Computed values

According to PBE, CuNiSn (space group #139) has an elastic constant C33 of 176.2 GPa, an elastic constant C44 of 59.40 GPa, a Drude plasma energy (mean over directions) of 5.866 eV, a Drude plasma energy (in the basal plane) of 6.431 eV, a Drude plasma energy (along c) of 4.531 eV and a resistivity times mean free path, ρλ (mean over directions) of 10.25 10⁻¹⁶ Ω m². As measured, Sb2SeTe2 (R-3m) has a volume of 30.32 Å³/atom (302 K, diffraction). According to PBE+D3(BJ), Sb2SeTe2 (space group #160) has a volume of 30 Å³ per atom.